Calculated properties

Formula & Symmetry & Case & Method & Remark & Atomic volume [Å³ per atom] & experiment \\
\hline
RuIrCu2Al2 & Fmm2, orthorhombic & - & PBEsol & - & 13 & - \\
YRh2GaSi & P4/nmm & - & HSE06 & - & 17 & - \\
PbGeAs2 & I-42d & - & OFR2 & - & 26 & - \\
VTi2Si3C6 & P3m1 & at 8 GPa & PBEsol & - & 11 & - \\
C12H10N2Te2 & P1, triclinic & - & r2SCAN+D3(BJ) & doubtful: the cell isn't fully relaxed & 12 & - \\
MoZn & I4/mmm, tetragonal & biaxially strained by +1% in the (100) plane & r2SCAN & - & 15 & - \\
HfTiTa2Si4 & Pmmm & - & HSE06 & - & 16 & - \\
Ba3GeAlSn2 & Imm2 & -4.5% uniaxial strain along [100] & r2SCAN+D3(BJ) & - & 34 & - \\
CrRuIrGa & R3m & -2% uniaxial strain along [1-100] & r2SCAN & - & 13 & - \\
Sr2MgH6 & P-3m1, trigonal & - & PBEsol & - & 12 & - \\
Pd3NiZn2 & P4/mmm & - & r2SCAN & - & 14 & - \\
CaLaIrZn & Amm2 & -2.25% uniaxial strain along [001] & HSEsol+SOC & - & 24 & - \\
ordered TiTaTe0.25Se0.75 & I4mm, tetragonal & - & r2SCAN+rVV10+SOC & - & 19 & - \\
silver gallium oxide & Pna21, orthorhombic & biaxially strained by +0.5% in the (100) plane & r2SCAN & - & 14 & unstrained AgGaO2 (Pna21): volume = 13.59 Å³/atom (293 K, diffraction) \\
BeHg4Te5 & I-4, tetragonal & - & PET-OMat-S (machine-learned potential) & - & 33 & - \\
ScRhInAl4 & P4/mmm & - & HSE06 & - & 18 & - \\
L12 Ni3Fe & Pm-3m & +1.5% biaxial strain in the (111) plane & rMS-RPBEl & - & 11 & unstrained Ni3Fe (Pm-3m): volume = 11.14 Å³/atom (diffraction) \\
In2Zn2O5 & P-3m1, trigonal & - & r2SCAN+rVV10 & - & 12 & - \\
Ni3CuAl2 & P3m1, trigonal & - & HSE06 & - & 12 & - \\
NbVN2 & P-6m2 & - & r2SCAN & - & 10 & - \\
LaWO4 & C2/c & -1% biaxial strain in the (010) plane & r2SCAN & - & 14 & - \\
Sr2IrRhZn4 & Amm2 & - & HSE06 & - & 22 & - \\
α-tungsten hexachloride & - & at a pressure of 1.5 GPa & r2SCAN+rVV10 & - & 23 & WCl6 (R-3) at ambient pressure: volume = 25.50 Å³/atom (diffraction) \\
C12H16CdN2O8 & C2/m, monoclinic & at a pressure of 3 GPa & r2SCAN+D3(BJ) & - & 8 & C12H16CdN2O8 (C2/m) at ambient pressure: volume = 9.86 Å³/atom (293 K, diffraction) \\
In2AlF6 & C2/m, monoclinic & - & PBEsol & - & 14 & - \\
Pt4CuZn3 & I4/mmm, tetragonal & biaxially strained by -1.5% in the (110) plane & PBEsol & - & 14 & - \\
Rb3RhO4 & I4/mmm, tetragonal & under uniaxial strain of -1% in the [100] direction & PET-OMat-S (machine-learned potential) & - & 21 & - \\
wurtzite mercuric selenide & P63mc, hexagonal & - & vdW-DF3-opt1 & - & 29 & HgSe (F-43m): volume = 28.07 Å³/atom (diffraction) \\
La2Pt3ZnSn4 & P-4m2, tetragonal & - & SevenNet-l3i5 (machine-learned potential) & - & 23 & - \\
ordered Ta0.5Nb0.5WCo4 & P3m1, trigonal & - & HISS+SOC & - & 12 & - \\
ScCoZn & Imma, orthorhombic & biaxially strained by +2% in the (100) plane & r2SCAN & - & 15 & - \\
ordered GaSe0.5S0.5 & P2/m, monoclinic & - & PBEsol & - & 21 & - \\